Simulation summary

Crystal, Space group, Case, experiment, Theory, Remark, Calculated Eg [eV]
CdPb4Se5 (cadmium lead selenide), #139, "biaxial ε∥ = +1%, (110) plane", -, DD-PBE0, -, 0.64
PdPtNi4B2 (palladium platinum nickel boride), #38, "biaxial ε∥ = -0.8%, (001) plane", -, WC, -, 0.00
Sr3PbS4 (strontium lead sulfide), #123, -, -, HSE, -, 1.86
cadmium selenide, #194, -, CdSe (P63mc): band gap = 1.7 eV (bulk), HSE, -, 1.16
Pb4SSeTe2, Imma, Imma order with 62% unlike pairs, -, HSE, -, 0.47
TlAs2 (thallium arsenide), #191, -, -, r²SCAN, -, 0.00
SiGe, P-4m2, "+1.5% biaxial strain in the (100) plane, other dimensions held", "Si0.5Ge0.5 (alloy, amorphous): optical gap = 1.43 eV (film, hydrogenated a-Si,Ge:H, about 50 at.% Ge, magnetron sputtered, Tauc plot)", B3LYP, -, 1.56
C16H48Ge4Tl2P2, #2, -, -, SOGGA, -, 3.28
ordered CuInSe1.75S0.25, #44, -, -, HSE, -, 0.78
C4H20Cl6Ir2O6, #2, under uniaxial strain of -1.5% in the [100] direction, -, HSE06+D3, -, 3.72
FePt6Ni intermetallic, #123, "biaxial ε∥ = -2%, (001) plane", -, PBEsol+SOC, -, 0.00
Be3HgS3Se, #25, -, -, HSE, -, 2.88
zinc sulfide, #221, -, "ZnS (cubic, F-43m): band gap = 3.8 eV (single crystal)", HSE, -, 0.00
ordered EuLaSb0.75As0.25, #38, -, -, HSE, -, 0.00
Pt6AgAuZn4, I4/mmm, -, -, HSE, -, 0.00
InScSi2O7, #74, "biaxial ε∥ = -2%, (001) plane", -, HSE, -, 4.72
S, Cmcm, at 3 GPa, S (Fddd) at ambient pressure: band gap = 2.5 eV, TASK, -, 1.60
WMoO6, P4/nmm, -, -, HSE, -, 0.81
stibnite antimony trisulfide, #62, -, "band gap = 1.7 eV (orthorhombic, 300 K)", LDA, -, 1.13
Ag2BaGeSSe3, #8, -, -, r²SCAN, -, 0.53
ordered As2S1.5Te1.5, -, "2D form, biaxial in-plane strain ε = +1.5%", -, r²SCAN, -, 1.02
HfRh2Cu intermetallic, #123, -, -, HSE12s, -, 0.00
CBr3F3Ge, #12, -, -, HSE06+D3, -, 4.91
SnHgCu2S2Se2, #1, external pressure of 1 GPa, -, r²SCAN, -, 0.00
Cu3Au-type Mn3Ge, -, "biaxial ε∥ = +0.8%, (111) plane", "unstrained Mn3Ge (phase not stated): band gap = 0 eV (a metal, no gap)", GGA-PBEsol, -, 0.00
Mn3NP, #63, without spin polarization, -, r²SCAN, -, 0.00
Hf2ZrSnS8, P1, at 1.5 GPa, -, r2SCANh, -, 1.34
C4H5BrN2O, #2, "biaxial ε∥ = -1%, (001) plane", -, LDA, -, 3.74
MnMgTeO6, #149, external pressure of 2 GPa, -, r²SCAN, not the ground state, 2.17
Cr7Ge, Pm-3, -2% biaxial strain in the (111) plane, -, HSE, -, 0.00
RhTeCl, C2/m, +1.2% shear strain between [001] and [010], "unstrained RhTeCl (C2/m): band gap = 0.7 eV (295 K, transmission EELS excitation onset)", HSE06+D3, -, 1.74
ScInSi2 (scandium indium silicide), #164, with the lattice vectors of ScAlSi2, -, AM05, -, 0.00